First-principles data

formula	space group	case	measured	method	remark	result
orthorhombic Co5Mn3	Pmm2, No. 25	(001) plane strained biaxially by +4.5%	-	r2SCAN	-	net moment 2.28 μB per atom
monoclinic Rb4ZnCdGeSn	Cm, No. 8	same cell size and shape as Rb4ZnCdPbSn	-	r2SCAN	-	calculated band gap 0.48 eV
trigonal In4Co6SnAu	P3m1, No. 156	-	-	PBEsol	-	energy of formation 0.19 eV per atom
orthorhombic Sn3Au6In2Sr4Ge5	Fmm2, No. 42	-	-	r2SCAN+SOC	-	density of states within about 0.4 eV of the Fermi level 0.264 states/eV per atom
orthorhombic ZrTaHf	Imma, No. 74	-	-	PET-MAD-S 1.6 (machine-learned potential)	-	bulk modulus 99 GPa
Ba2As2O7	C2/m	-	-	MACE-MPA-0 (machine-learned potential)	-	lowest optical phonon at the zone centre (negative if imaginary) -54.68 cm⁻¹
orthorhombic C6H13ClN2	Cmc21, No. 36	-	-	r2SCAN+D3(BJ)	-	calculated smallest direct gap 5.230 eV
tetragonal CoCuNi6	P4/mmm, No. 123	-	-	WC	-	density of states within about 0.2 eV of the Fermi level 1.072 states/eV per atom; spin polarisation near the Fermi level -70.02 %; largest spin moment on one atom 1.847 μB
Ge8H26Al2N4	P-1	-	-	r2SCAN+rVV10	-	calculated band gap 3.71 eV
orthorhombic copper zinc germanium selenide (Cu2ZnGeSe4)	Aem2, No. 39	-	Cu2ZnGeSe4 (I-42m): volume 21.73 Å³/atom (diffraction)	PBEsol	-	volume 21.5 Å³ per atom
orthorhombic Al3CuPtRu	Pmm2, No. 25	-	-	WC	-	density of states within about 0.2 eV of the Fermi level 0.764 states/eV per atom; spin polarisation near the Fermi level -16.33 %; largest spin moment on one atom 0.581 μB
monoclinic NbMo2VO8	P2/m, No. 10	-	-	revTPSS	-	density of states within about 0.4 eV of the Fermi level 0.571 states/eV per atom
monoclinic TaLa2LiO6	P21/c, No. 14	-	-	revPBE0	doubtful: the step to a band edge, which was taken from another method's bands, may not hold here	calculated smallest direct gap 6.534 eV
K2LiMnH6	P-3m1	-	-	PBEsol	doubtful: the gap is so narrow that the bands may be crossed or inverted	calculated band gap 0.10 eV
orthorhombic Y2LaO4	Cmcm, No. 63	(001) plane strained biaxially by -1.5%	-	MACE-MPA-0 (machine-learned potential)	-	volume 14.9 Å³ per atom
rhombohedral PbAg4	R-3m, No. 166	-	-	BEEF-vdW	-	density of states within about 0.2 eV of the Fermi level 0.296 states/eV per atom
monoclinic TaCuF6	C2/m, No. 12	-	-	LDA	doubtful: it includes the strain energy of another functional's geometry	energy of formation -2.94 eV per atom
tetragonal Ru2LaKO6	P4/mmm, No. 123	-	-	LAK	doubtful: the run may have ended in a false, metastable or unconverged electronic or spin state	net moment 0.00 μB per atom
MoCr4Zn	F-43m	-	-	optPBE-vdW	-	energy of formation 0.11 eV per atom
CoAl4Ni2Cu	P4mm	-	-	PET-OMat-S (machine-learned potential)	-	bulk modulus 148 GPa
tetragonal InPt2Zr	P42/mmc, No. 131	-	-	PET-OMAD-S (machine-learned potential)	-	volume 18.0 Å³ per atom
tetragonal AuCsBr3 perovskite	-	(001) plane strained biaxially by -1.6%	-	r2SCAN	-	volume 33.9 Å³ per atom
tetragonal ordered Sr0.5Ca0.5F2	P4/mmm, No. 123	biaxially strained by -3% in the (001) plane, cell otherwise fixed	-	PBEsol	-	hole mass (harmonic mean over directions) 2.171 m_e; energy relative to the unstrained cell 16.42 meV/atom; mean in-plane stress, positive in tension -6.445 GPa
trigonal ordered Si0.5Ge0.5	P3m1, No. 156	-	-	LDA	-	elastic Debye temperature 468.7 K